Calculated properties

GdCo5 (P6/mmm)
functional: r2SCAN
density of states within about 0.2 eV of the Fermi level: 1.261 states/eV per atom
spin polarisation near the Fermi level: -75.53 %
largest spin moment on one atom: 6.602 μB

PtPdSi2 (Pmn2_1), +0.8% biaxial strain parallel to (100)
functional: MACE-MPA-0 (machine-learned potential)
energy relative to the unstrained cell: 1.187 meV/atom
mean in-plane stress, positive in tension: 1.588 GPa

molybdenum phosphide (MoP) (Fm-3m)
functional: TPSS
density of states within about 0.2 eV of the Fermi level: 1.202 states/eV per atom
mean Fermi velocity: 3.888 10⁵ m/s

HfZrSn2Se8 (C2), -3% (010) biaxial strain, out-of-plane dimension fixed
functional: PBEsol
calculated band gap: 0.74 eV

InGaAlAs3 (P3m1), on the lattice of InGaAlSb3
functional: PBE0
remark: doubtful: the run may have ended in a false, metastable or unconverged electronic or spin state
calculated band gap: 0.65 eV

Ge5HfN8 (R-3m)
functional: PBE
mean electron mass: 0.16 electron masses

ordered Si0.5Ge0.3Sn0.2 (R3m), uniaxially strained by +2.4% along [0001]
functional: LDA
remark: doubtful: the gap is so narrow that the bands may be crossed or inverted
calculated smallest direct gap: 0.020 eV

InB5N6 (P-62m), at 4 GPa
functional: HSE06@PBE
calculated band gap: 3.16 eV

half-Heusler MgCuBi (F-43m), +0.75% biaxial strain parallel to (110)
functional: PBEsol
calculated band gap: 0.00 eV

Te2MoO9 (P-3m1), at 5 GPa
functional: PBE
change in volume: -2.526 %

NbTe2 (P63/mmc)
functional: PBE+D3(BJ)
remark: without LO-TO splitting
top optical phonon: 265 cm⁻¹
lab value: NbTe2 (monoclinic distorted 1T, C2/m): highest zone-centre phonon = 254.1 cm⁻¹ (Raman spectroscopy)

α-quartz SiO2 (P3221)
functional: PBE
remark: doubtful: it includes the strain energy of another functional's geometry
energy relative to the Ima2 structure: 3.83 meV/atom